Calculated properties

Q: What does r2SCAN give for AlNi₇ (space group I4/mmm, No. 139) (under biaxial strain of +0.75% in the (100) plane)?
A: The lattice constant c is 14.14 Å, the density is 8.401 g/cm³, the mean distance to the nearest neighbour is 2.452 Å, the shortest distance from Ni to its first shell of neighbours is 2.438 Å, the longest distance from Ni to its first shell of neighbours is 2.521 Å and the strain normal to the (100) plane is -0.887 %.

Q: What does r2SCAN+SOC give for Ti₅Ge (space group Cmmm, No. 65)?
A: The volume is 16.4 Å³ per atom.

Task: estimate the SG4 result for beta-Si3N4 (space group P63/m) (-1% uniaxial strain along [0001]).
Answer: volume 10.3 Å³ per atom
When unstrained Si3N4 (P63/m) is measured, the volume is 10.39 Å³/atom (200 K, diffraction).

Q: What does PBEsol give for Pt₂YLaB₂N₂ (space group P4mm, No. 99)?
A: The phonon-limited resistivity at 300 K is 29.7 μΩ cm.